Compound, Symmetry, Functional, Remark, Result, measured
double perovskite Ba2NiMoO6, Fm-3m, HSE, without scattering by spins, lattice thermal conductivity along a at 300 K by the Boltzmann equation in HSE06 5.81 W/(m K); lattice thermal conductivity along b at 300 K by the Boltzmann equation in HSE06 5.81 W/(m K); lattice thermal conductivity along c at 300 K by the Boltzmann equation in HSE06 5.81 W/(m K); mean lattice thermal conductivity with one isotope of each element at 300 K by the Boltzmann equation in HSE06 5.88 W/(m K); lattice thermal conductivity in its best direction at 300 K by the Boltzmann equation in HSE06 5.81 W/(m K), -
TiNb3O6, R-3, HSE, -, lattice thermal conductivity along a at 300 K by the Boltzmann equation in HSE06 11.98 W/(m K); lattice thermal conductivity along b at 300 K by the Boltzmann equation in HSE06 11.98 W/(m K); lattice thermal conductivity along c at 300 K by the Boltzmann equation in HSE06 13.72 W/(m K); free path beyond which half of the heat is carried at 300 K by the Boltzmann equation in HSE06 108.3 nm; mean lattice thermal conductivity with one isotope of each element at 300 K by the Boltzmann equation in HSE06 12.57 W/(m K); share of the heat-carrying phonons' scattering that is by four-phonon collisions at 300 K by the Boltzmann equation in HSE06 2.5 %, -
Na3Mg2SbS6, No. 12, HSE, -, lattice thermal conductivity along a at 300 K by the Boltzmann equation in HSE06 2.99 W/(m K); lattice thermal conductivity along b at 300 K by the Boltzmann equation in HSE06 2.68 W/(m K); lattice thermal conductivity along c at 300 K by the Boltzmann equation in HSE06 1.92 W/(m K); free path beyond which half of the heat is carried at 300 K by the Boltzmann equation in HSE06 13.0 nm; mean lattice thermal conductivity with one isotope of each element at 300 K by the Boltzmann equation in HSE06 2.49 W/(m K); share of the heat-carrying phonons' scattering that is by four-phonon collisions at 300 K by the Boltzmann equation in HSE06 9.0 %, -
ilmenite CdSnO3, R-3, HSE, -, lattice thermal conductivity along a at 300 K by the Boltzmann equation in HSE06 8.21 W/(m K); lattice thermal conductivity along b at 300 K by the Boltzmann equation in HSE06 8.21 W/(m K); lattice thermal conductivity along c at 300 K by the Boltzmann equation in HSE06 5.64 W/(m K); free path beyond which half of the heat is carried at 300 K by the Boltzmann equation in HSE06 57.1 nm; mean lattice thermal conductivity with one isotope of each element at 300 K by the Boltzmann equation in HSE06 7.45 W/(m K); share of the heat-carrying phonons' scattering that is by four-phonon collisions at 300 K by the Boltzmann equation in HSE06 10.7 %, -
AgCo4GaSe8, No. 216, HSE, -, lattice thermal conductivity along a at 300 K by the Boltzmann equation in HSE06 8.71 W/(m K); lattice thermal conductivity along b at 300 K by the Boltzmann equation in HSE06 8.71 W/(m K); lattice thermal conductivity along c at 300 K by the Boltzmann equation in HSE06 8.71 W/(m K); free path beyond which half of the heat is carried at 300 K by the Boltzmann equation in HSE06 147.4 nm; mean lattice thermal conductivity with one isotope of each element at 300 K by the Boltzmann equation in HSE06 8.86 W/(m K); share of the heat-carrying phonons' scattering that is by four-phonon collisions at 300 K by the Boltzmann equation in HSE06 4.3 %, -
double perovskite Sr2AlTaO6, -, HSE, -, lattice thermal conductivity along a at 300 K by the Boltzmann equation in HSE06 8.66 W/(m K); lattice thermal conductivity along b at 300 K by the Boltzmann equation in HSE06 8.66 W/(m K); lattice thermal conductivity along c at 300 K by the Boltzmann equation in HSE06 8.66 W/(m K); free path beyond which half of the heat is carried at 300 K by the Boltzmann equation in HSE06 6.5 nm; mean lattice thermal conductivity with one isotope of each element at 300 K by the Boltzmann equation in HSE06 8.68 W/(m K); share of the heat-carrying phonons' scattering that is by four-phonon collisions at 300 K by the Boltzmann equation in HSE06 17.0 %, -
alpha-Ga4GeO8, No. 12, HSE, -, lattice thermal conductivity along a at 300 K by the Boltzmann equation in HSE06 9.29 W/(m K); lattice thermal conductivity along b at 300 K by the Boltzmann equation in HSE06 22.15 W/(m K); lattice thermal conductivity along c at 300 K by the Boltzmann equation in HSE06 12.63 W/(m K); free path beyond which half of the heat is carried at 300 K by the Boltzmann equation in HSE06 56.5 nm; mean lattice thermal conductivity with one isotope of each element at 300 K by the Boltzmann equation in HSE06 15.09 W/(m K); share of the heat-carrying phonons' scattering that is by four-phonon collisions at 300 K by the Boltzmann equation in HSE06 4.5 %, -
Ca4CdS5, No. 160, HSE, -, lattice thermal conductivity along a at 300 K by the Boltzmann equation in HSE06 7.83 W/(m K); lattice thermal conductivity along b at 300 K by the Boltzmann equation in HSE06 7.83 W/(m K); lattice thermal conductivity along c at 300 K by the Boltzmann equation in HSE06 2.81 W/(m K); free path beyond which half of the heat is carried at 300 K by the Boltzmann equation in HSE06 20.7 nm; mean lattice thermal conductivity with one isotope of each element at 300 K by the Boltzmann equation in HSE06 6.24 W/(m K); share of the heat-carrying phonons' scattering that is by four-phonon collisions at 300 K by the Boltzmann equation in HSE06 11.1 %, -
Mg4HgS5, R3m, HSE, -, lattice thermal conductivity along a at 300 K by the Boltzmann equation in HSE06 10.69 W/(m K); lattice thermal conductivity along b at 300 K by the Boltzmann equation in HSE06 10.69 W/(m K); lattice thermal conductivity along c at 300 K by the Boltzmann equation in HSE06 1.49 W/(m K); free path beyond which half of the heat is carried at 300 K by the Boltzmann equation in HSE06 24.4 nm; mean lattice thermal conductivity with one isotope of each element at 300 K by the Boltzmann equation in HSE06 7.94 W/(m K); share of the heat-carrying phonons' scattering that is by four-phonon collisions at 300 K by the Boltzmann equation in HSE06 18.1 %, -
CuV2O6, No. 2, HSE, without scattering by spins, lattice thermal conductivity along a at 300 K by the Boltzmann equation in HSE06 5.70 W/(m K); lattice thermal conductivity along b at 300 K by the Boltzmann equation in HSE06 4.11 W/(m K); lattice thermal conductivity along c at 300 K by the Boltzmann equation in HSE06 3.64 W/(m K); mean lattice thermal conductivity with one isotope of each element at 300 K by the Boltzmann equation in HSE06 4.27 W/(m K); lattice thermal conductivity in its best direction at 300 K by the Boltzmann equation in HSE06 5.99 W/(m K), -
ZrSi2O6, No. 15, HSE, -, lattice thermal conductivity along a at 300 K by the Boltzmann equation in HSE06 8.78 W/(m K); lattice thermal conductivity along b at 300 K by the Boltzmann equation in HSE06 8.95 W/(m K); lattice thermal conductivity along c at 300 K by the Boltzmann equation in HSE06 12.91 W/(m K); free path beyond which half of the heat is carried at 300 K by the Boltzmann equation in HSE06 47.8 nm; mean lattice thermal conductivity with one isotope of each element at 300 K by the Boltzmann equation in HSE06 10.08 W/(m K); share of the heat-carrying phonons' scattering that is by four-phonon collisions at 300 K by the Boltzmann equation in HSE06 11.8 %, -
Cd4OS3, No. 215, HSE, -, lattice thermal conductivity along a at 300 K by the Boltzmann equation in HSE06 8.02 W/(m K); lattice thermal conductivity along b at 300 K by the Boltzmann equation in HSE06 8.02 W/(m K); lattice thermal conductivity along c at 300 K by the Boltzmann equation in HSE06 8.02 W/(m K); free path beyond which half of the heat is carried at 300 K by the Boltzmann equation in HSE06 96.9 nm; mean lattice thermal conductivity with one isotope of each element at 300 K by the Boltzmann equation in HSE06 8.27 W/(m K); share of the heat-carrying phonons' scattering that is by four-phonon collisions at 300 K by the Boltzmann equation in HSE06 24.3 %, -
AuCrSe2, No. 166, HSE, without scattering by spins, lattice thermal conductivity along a at 300 K by the Boltzmann equation in HSE06 10.85 W/(m K); lattice thermal conductivity along b at 300 K by the Boltzmann equation in HSE06 10.85 W/(m K); lattice thermal conductivity along c at 300 K by the Boltzmann equation in HSE06 17.33 W/(m K); mean lattice thermal conductivity with one isotope of each element at 300 K by the Boltzmann equation in HSE06 13.25 W/(m K); lattice thermal conductivity in its best direction at 300 K by the Boltzmann equation in HSE06 17.33 W/(m K), -
MgGa2SnN4, I-42m, HSE, -, lattice thermal conductivity along a at 300 K by the Boltzmann equation in HSE06 69.64 W/(m K); lattice thermal conductivity along b at 300 K by the Boltzmann equation in HSE06 69.64 W/(m K); lattice thermal conductivity along c at 300 K by the Boltzmann equation in HSE06 72.67 W/(m K); free path beyond which half of the heat is carried at 300 K by the Boltzmann equation in HSE06 337.6 nm; mean lattice thermal conductivity with one isotope of each element at 300 K by the Boltzmann equation in HSE06 78.39 W/(m K); share of the heat-carrying phonons' scattering that is by four-phonon collisions at 300 K by the Boltzmann equation in HSE06 2.3 %, -
rhombohedral NdAlO3, -, HSE, -, lattice thermal conductivity along a at 300 K by the Boltzmann equation in HSE06 5.64 W/(m K); lattice thermal conductivity along b at 300 K by the Boltzmann equation in HSE06 5.64 W/(m K); lattice thermal conductivity along c at 300 K by the Boltzmann equation in HSE06 8.61 W/(m K); free path beyond which half of the heat is carried at 300 K by the Boltzmann equation in HSE06 3.5 nm; mean lattice thermal conductivity with one isotope of each element at 300 K by the Boltzmann equation in HSE06 6.66 W/(m K); share of the heat-carrying phonons' scattering that is by four-phonon collisions at 300 K by the Boltzmann equation in HSE06 13.9 %, thermal conductivity 7.5 W/(m K) (295 K)
CuPt-ordered GaAlAs2, -, HSE, -, lattice thermal conductivity along a at 300 K by the Boltzmann equation in HSE06 46.44 W/(m K); lattice thermal conductivity along b at 300 K by the Boltzmann equation in HSE06 46.44 W/(m K); lattice thermal conductivity along c at 300 K by the Boltzmann equation in HSE06 39.24 W/(m K); free path beyond which half of the heat is carried at 300 K by the Boltzmann equation in HSE06 211.6 nm; mean lattice thermal conductivity with one isotope of each element at 300 K by the Boltzmann equation in HSE06 44.87 W/(m K); share of the heat-carrying phonons' scattering that is by four-phonon collisions at 300 K by the Boltzmann equation in HSE06 9.8 %, "Al0.5Ga0.5As (alloy, F-43m): thermal conductivity 11 W/(m K) (alloy)"
Al2Se3, No. 9, HSE, -, lattice thermal conductivity along a at 300 K by the Boltzmann equation in HSE06 4.55 W/(m K); lattice thermal conductivity along b at 300 K by the Boltzmann equation in HSE06 3.73 W/(m K); lattice thermal conductivity along c at 300 K by the Boltzmann equation in HSE06 6.31 W/(m K); free path beyond which half of the heat is carried at 300 K by the Boltzmann equation in HSE06 81.2 nm; mean lattice thermal conductivity with one isotope of each element at 300 K by the Boltzmann equation in HSE06 4.79 W/(m K); share of the heat-carrying phonons' scattering that is by four-phonon collisions at 300 K by the Boltzmann equation in HSE06 13.6 %, -
CaCeV2O8, No. 119, HSE, -, lattice thermal conductivity along a at 300 K by the Boltzmann equation in HSE06 4.34 W/(m K); lattice thermal conductivity along b at 300 K by the Boltzmann equation in HSE06 4.34 W/(m K); lattice thermal conductivity along c at 300 K by the Boltzmann equation in HSE06 6.35 W/(m K); free path beyond which half of the heat is carried at 300 K by the Boltzmann equation in HSE06 17.0 nm; mean lattice thermal conductivity with one isotope of each element at 300 K by the Boltzmann equation in HSE06 5.02 W/(m K); share of the heat-carrying phonons' scattering that is by four-phonon collisions at 300 K by the Boltzmann equation in HSE06 7.9 %, -
Cu2MgSiS4, No. 31, HSE, -, lattice thermal conductivity along a at 300 K by the Boltzmann equation in HSE06 4.70 W/(m K); lattice thermal conductivity along b at 300 K by the Boltzmann equation in HSE06 3.70 W/(m K); lattice thermal conductivity along c at 300 K by the Boltzmann equation in HSE06 4.47 W/(m K); free path beyond which half of the heat is carried at 300 K by the Boltzmann equation in HSE06 123.1 nm; mean lattice thermal conductivity with one isotope of each element at 300 K by the Boltzmann equation in HSE06 4.31 W/(m K); share of the heat-carrying phonons' scattering that is by four-phonon collisions at 300 K by the Boltzmann equation in HSE06 13.2 %, -
Ca3VN3, Cmcm, HSE, -, lattice thermal conductivity along a at 300 K by the Boltzmann equation in HSE06 6.21 W/(m K); lattice thermal conductivity along b at 300 K by the Boltzmann equation in HSE06 7.67 W/(m K); lattice thermal conductivity along c at 300 K by the Boltzmann equation in HSE06 9.09 W/(m K); free path beyond which half of the heat is carried at 300 K by the Boltzmann equation in HSE06 32.6 nm; mean lattice thermal conductivity with one isotope of each element at 300 K by the Boltzmann equation in HSE06 7.73 W/(m K); share of the heat-carrying phonons' scattering that is by four-phonon collisions at 300 K by the Boltzmann equation in HSE06 11.3 %, -
α-NaCoO2, -, HSE, -, lattice thermal conductivity along a at 300 K by the Boltzmann equation in HSE06 51.79 W/(m K); lattice thermal conductivity along b at 300 K by the Boltzmann equation in HSE06 51.79 W/(m K); lattice thermal conductivity along c at 300 K by the Boltzmann equation in HSE06 14.87 W/(m K); free path beyond which half of the heat is carried at 300 K by the Boltzmann equation in HSE06 43.3 nm; mean lattice thermal conductivity with one isotope of each element at 300 K by the Boltzmann equation in HSE06 39.51 W/(m K); share of the heat-carrying phonons' scattering that is by four-phonon collisions at 300 K by the Boltzmann equation in HSE06 11.4 %, "thermal conductivity 37 W/(m K) (in the basal plane, 300 K)"
Ca2SiO4, No. 227, HSE, -, lattice thermal conductivity along a at 300 K by the Boltzmann equation in HSE06 8.06 W/(m K); lattice thermal conductivity along b at 300 K by the Boltzmann equation in HSE06 8.06 W/(m K); lattice thermal conductivity along c at 300 K by the Boltzmann equation in HSE06 8.06 W/(m K); free path beyond which half of the heat is carried at 300 K by the Boltzmann equation in HSE06 25.3 nm; mean lattice thermal conductivity with one isotope of each element at 300 K by the Boltzmann equation in HSE06 8.11 W/(m K); share of the heat-carrying phonons' scattering that is by four-phonon collisions at 300 K by the Boltzmann equation in HSE06 9.9 %, -
BaZrN2, No. 129, HSE, -, lattice thermal conductivity along a at 300 K by the Boltzmann equation in HSE06 5.67 W/(m K); lattice thermal conductivity along b at 300 K by the Boltzmann equation in HSE06 5.67 W/(m K); lattice thermal conductivity along c at 300 K by the Boltzmann equation in HSE06 2.92 W/(m K); free path beyond which half of the heat is carried at 300 K by the Boltzmann equation in HSE06 6.5 nm; mean lattice thermal conductivity with one isotope of each element at 300 K by the Boltzmann equation in HSE06 4.78 W/(m K); share of the heat-carrying phonons' scattering that is by four-phonon collisions at 300 K by the Boltzmann equation in HSE06 12.8 %, -
PbSb2O6-type MnSb2O6, -, HSE, without scattering by spins, lattice thermal conductivity along a at 300 K by the Boltzmann equation in HSE06 12.20 W/(m K); lattice thermal conductivity along b at 300 K by the Boltzmann equation in HSE06 12.20 W/(m K); lattice thermal conductivity along c at 300 K by the Boltzmann equation in HSE06 5.03 W/(m K); mean lattice thermal conductivity with one isotope of each element at 300 K by the Boltzmann equation in HSE06 9.85 W/(m K); lattice thermal conductivity in its best direction at 300 K by the Boltzmann equation in HSE06 12.20 W/(m K), -